First-principles data

At the TPSS level, TaMo7 (space group P4/mmm, #123) shows a density of states within about 0.2 eV of the Fermi level of 0.526 states/eV per atom. At the LDA level, ScPb2VO6 (space group P4/mmm, #123) shows a density of states within about 0.2 eV of the Fermi level of 0.069 states/eV per atom. According to r²SCAN+rVV10, Cr8Ni (space group I4/mmm, #139) has a density of states within about 0.2 eV of the Fermi level of 1.090 states/eV per atom. At the r²SCAN-L level, Zr2Hf2Ge3 (space group C2/m, #12) shows a density of states within about 0.2 eV of the Fermi level of 0.498 states/eV per atom. According to SCAN, ZrPd3 (space group Pm-3m, #221) (on the lattice of YPd3) has a density of states within about 0.2 eV of the Fermi level of 0.471 states/eV per atom and a mean Fermi velocity of 2.293 10⁵ m/s. At the GGA-PBEsol level, TaNi4 (space group I4/m, #87) shows a density of states within about 0.2 eV of the Fermi level of 1.175 states/eV per atom. According to GGA-PBEsol, MnFe2PtPd2 (space group C2/m, #12) (on the lattice of MnFe2PtNi2) has a density of states within about 0.2 eV of the Fermi level of 0.983 states/eV per atom, a spin polarisation near the Fermi level of 24.45 % and a largest spin moment on one atom of 2.875 μB. According to GGA-PBEsol, UNi2P2 (space group I4/mmm) (+2.25% uniaxial strain along [110], other dimensions held) (remark: doubtful: the average over energy may be far from the value at the Fermi level itself, and can even change the other way) has a density of states within about 0.2 eV of the Fermi level of 1.344 states/eV per atom. According to WC, IrNiSi4 (space group R-3m, #166) (-0.8% uniaxial strain along [0001]) has a density of states within about 0.2 eV of the Fermi level of 0.228 states/eV per atom. At the GGA-PBEsol level, FeAg2Al3Ga3 (space group P-62m, #189) (on the lattice of FeZn2Al3Ga3) shows a density of states within about 0.2 eV of the Fermi level of 0.624 states/eV per atom. According to LDA, UAsTe (space group P4/nmm, #129) has a density of states within about 0.2 eV of the Fermi level of 2.716 states/eV per atom, a spin polarisation near the Fermi level of 86.57 % and a largest spin moment on one atom of 1.909 μB. In experiments on UAsTe (I4/mmm), the ordered moment is 1.29 μB (for U, neutron diffraction). According to MS0, CePtIn2 (space group Cmcm, #63) (remark: doubtful: the average over energy may be far from the value at the Fermi level itself, and can even change the other way) has a density of states within about 0.2 eV of the Fermi level of 0.842 states/eV per atom. According to WC, TaHf2Cr4Mo (space group Pmmm, #47) (on the lattice of TaNb2Cr4Mo) has a density of states within about 0.2 eV of the Fermi level of 1.127 states/eV per atom. At the r²SCAN+rVV10 level, Ni2RuAl4 (space group R3m, #160) shows a density of states within about 0.2 eV of the Fermi level of 0.649 states/eV per atom. At the HISS level, FeCo2Ru5 (space group Cmmm, #65) (on the lattice of FeCo2Ni5) shows a density of states within about 0.2 eV of the Fermi level of 0.551 states/eV per atom. According to r²SCAN, Ru5Pt3 (space group C2/m) has a density of states within about 0.2 eV of the Fermi level of 1.088 states/eV per atom. At the HLE17 level, Rb2MoBr6 (space group Fm-3m) shows a density of states within about 0.2 eV of the Fermi level of 0.665 states/eV per atom, a spin polarisation near the Fermi level of 100 % and a largest spin moment on one atom of 2.026 μB. According to HSE06, Ta2NbB6 (space group R-3m) has a density of states within about 0.2 eV of the Fermi level of 0.274 states/eV per atom. At the r²SCAN+D3(BJ)-ATM level, 2H-TaS2 (space group P63/mmc) shows a density of states within about 0.2 eV of the Fermi level of 0.762 states/eV per atom. According to r²SCAN+rVV10, Zr2PbB (space group R-3m, #166) (on the lattice of Zr2GaB) has a density of states within about 0.2 eV of the Fermi level of 0.331 states/eV per atom. According to SCAN+rVV10, ZrCoGe2 (space group P4/nmm, #129) has a density of states within about 0.2 eV of the Fermi level of 0.443 states/eV per atom. At the MS-PBEl level, HfNbSe2Te2 (space group Cm) shows a density of states within about 0.2 eV of the Fermi level of 0.473 states/eV per atom. According to EV93, Mn3Ge (space group P6_3/mmc, #194) (+2.4% uniaxial strain along [1-100]) has a density of states within about 0.2 eV of the Fermi level of 0.856 states/eV per atom, a spin polarisation near the Fermi level of 4.91 % and a largest spin moment on one atom of 1.688 μB. Experiment gives Mn3Ge (P63/mmc) an ordered moment of 2.2 μB (for Mn, give or take 0.1, at 10 K, by polarised neutron diffraction, on a single crystal). According to r²SCAN+D3(BJ), NbPtSSe3 (space group P3m1) has a density of states within about 0.2 eV of the Fermi level of 0.420 states/eV per atom, a shear modulus (Hill average) of 26.08 GPa, a Young's modulus (Hill average) of 65.07 GPa, an elastic constant C11 of 141.9 GPa, an elastic constant C12 of 41.78 GPa and an elastic constant C13 of 18.93 GPa.